Computed values

LAK gives Cd₂SeTe in P3m1, No. 156 (+2.25% biaxial strain parallel to (0001)) a strain energy Es of 6.238 meV per atom and an average of the two in-plane principal stresses (tension taken as positive) of 1.432 GPa.
PBE0@PBE gives HfSi₂N₄ in Cc, No. 9 (-2.4% strain applied along the [100] axis) a calculated Eg of 3.84 eV.
SevenNet-l3i5 (machine-learned potential) gives RuIr in P6̄m2, No. 187 a cell volume per atom of 14.3 Å^3/atom.
DFT (PBE) gives TiGeO₄ in F4̄3m, No. 216 (remark: doubtful) a calculated Eg of 4.22 eV.
DFT (PBE) predicts that titanium aluminide in P6̄m2, No. 187 has a lowest zone-center optical phonon frequency (negative if imaginary) of 179.3 cm^-1.
GFN1-xTB (tight binding) gives GaAl₄P₄As in R3m, No. 160 (external pressure of 4 GPa) a cell volume per atom of 20.6 Å^3/atom.
DFT (PBE) predicts that white tin (tin) (-1.6% strain applied along the [110] axis) has a lowest zone-center optical phonon frequency (negative if imaginary) of 44.16 cm^-1.
DFT (PBEsol) predicts that GeMgSeTe in P4/mmm, No. 123 has an E_form of -0.59 eV per atom.
r2SCAN meta-GGA predicts that BaTiTe3 in P63/mmc (+1% biaxial strain in the (0001) plane) has a D(E) averaged from about 0.2 eV below to about 0.2 eV above EF of 0.386 states/eV per atom, a strain energy Es of 1.329 meV per atom and an average of the two in-plane principal stresses (tension taken as positive) of 0.674 GPa.
Experimentally, OsSb2 (Pnnm) has a = 5.912, b = 6.653, c = 3.196 Å (diffraction, on the paper's own axes) and a density of 11.31 g/cm³ (loellingite). r2SCAN meta-GGA gives OsSb2 in Pnnm a unit-cell parameter a of 5.965 Å, a lattice constant b of 6.723 Å, a cell parameter along the c axis of 3.242 Å, a density ρ of 11.08 g/cm^3, an average distance from each atom to its closest neighbor of 2.644 Å and a shortest Sb–neighbor distance in the first coordination shell of 2.644 Å.
rev-vdW-DF2 gives SnGeSeTe in Pmn2₁, No. 31 an E_form of -0.23 eV per atom.
PET-OMat-S (machine-learned potential) predicts that Ti₄Cr₂CN in P3̄m1, No. 164 has a Hill-averaged shear modulus GH of 23.41 GPa, a VRH-averaged elastic modulus E of 67.29 GPa, an elastic constant C11 of 215.5 GPa, an elastic constant C12 of 194.5 GPa, an elastic constant C13 of 123.3 GPa and an elastic constant C33 of 300.8 GPa.
DFT (PBE) predicts that Hf₄Si₃Ge in P2/m, No. 10 has a D(E) averaged from about 0.2 eV below to about 0.2 eV above EF of 0.451 states/eV per atom.
As measured, FePt (P4/mmm) has a net moment of 1.7 μB/atom. DFT (PBEsol) predicts that iron platinum in Pm3̄m, No. 221 has a net magnetic moment μ of 1.71 Bohr magnetons per atom.
r2SCAN meta-GGA predicts that ZrNb₂MoN₄ in Cm, No. 8 (+2% biaxial strain parallel to (100)) has a unit-cell parameter a of 12.51 Å, a lattice constant b of 3.055 Å, a cell parameter along the c axis of 5.197 Å, a density ρ of 7.839 g/cm^3, an average distance from each atom to its closest neighbor of 2.223 Å and a shortest Zr–neighbor distance in the first coordination shell of 2.271 Å.
DFT (PBE) predicts that a 2D sheet of Sn₂Ge₂P₂IBr (remark: doubtful) has a valence band maximum below the vacuum level of 5.22 eV.